With SCAN+rVV10, we obtain for NaCr5Se8 (C2/m) a largest spin moment on one atom of 3.116 μB. As measured, undoped AlP (F-43m) has a band gap of 2.5 eV. Calculations on nickel at the aluminum position (NiAl) in zinc-blende aluminum monophosphide (1 out of 27) with DFT-LDA (remark: doubtful: the moment doesn't fit the electron count, so bands are partly filled on this k-mesh) yield a computed widest gap near the Fermi level of 0.761 eV and a computed gap between filled and empty levels of 0.000 eV. Calculations on a neutral boron monovacancy (VB) (site 1 of 3) in Ta<sub>2</sub>NbMoB<sub>4</sub> (Amm2) (24-atom supercell, referenced to the pure elements) with HSE (remark: doubtful: it includes the strain energy of another functional's geometry) yield a defect formation energy of 2.45 eV. Calculations on TlIn<sub>4</sub>I<sub>5</sub> (Immm) with WC (remark: doubtful) yield a mean electron mass of 0.29 m_e. Calculations on Cs<sub>2</sub>FeF<sub>4</sub> (I4/mmm) with HSE yield a volume of 20.0 Å³/atom. Calculations on Mg<sub>2</sub>Hf<sub>2</sub>SbAs (Cmcm) with r²SCAN yield a bulk modulus of 80 GPa. Calculations on phosphorus at the selenium position (PSe) (site 2 of 6) in In<sub>3</sub>AlSe<sub>6</sub> (Cm) (1 out of 18) with rVV10 yield a net spin moment of the cell of 1 μB and a largest spin moment on one atom of 0.465 μB. Calculations on the (110) surface of Y4ScSe4 (I4/m) (18.5 Å film) with r²SCAN yield a surface energy of 0.82 J/m2. Calculations on a sheet of Zr<sub>4</sub>S<sub>7</sub>Se (Cm) (2-layer) with rVV10 yield a computed band gap of 0.97 eV. Calculations on In substituting for Hg in HgAt2 (P42/nmc) (1 in 8) with SCAN+rVV10 (remark: doubtful: it includes the strain energy of another functional's geometry) yield a substitution energy of -0.13 eV. Calculations on Li<sub>2</sub>YBiTe<sub>4</sub> (P2/m) with r²SCAN yield a lattice constant a of 7.539 Å, a lattice constant b of 4.377 Å and a lattice constant c of 7.610 Å. With SevenNet-0 (machine-learned potential), we obtain for Hf<sub>3</sub>MnN (Cmcm) (remark: doubtful: it relaxed to a cell whose proportions differ from the given one's by over 8%) an energy of formation of -0.79 eV/atom. Calculations on tin at the nickel position (SnNi) (6-fold site) in GdNi<sub>7</sub>O<sub>12</sub> (Im-3) (1 out of 14) with HSE yield a density of states within about 0.4 eV of the Fermi level of 0.000 states/eV per atom, a net spin moment of the cell of 28 μB and a largest spin moment on one atom of 6.952 μB. Calculations on the (100) surface of TaNb4Ge3 (I4/mcm) (10.1 Å film) with r²SCAN yield a surface energy of 2.50 J/m2. In experiments on undoped CdTe (zincblende, F-43m), the band gap is 1.43 eV (298 K). Calculations on gold at the cadmium position (AuCd) in cinnabar-phase cadmium(II) telluride (1 out of 12) with HSE yield a computed widest gap near the Fermi level of 0.845 eV and a computed gap between filled and empty levels of 0.000 eV. With r²SCAN, we obtain for aluminum at the germanium position (AlGe) in tetragonal copper cadmium germanium selenide (1 out of 4) a substitution energy of -1.60 eV.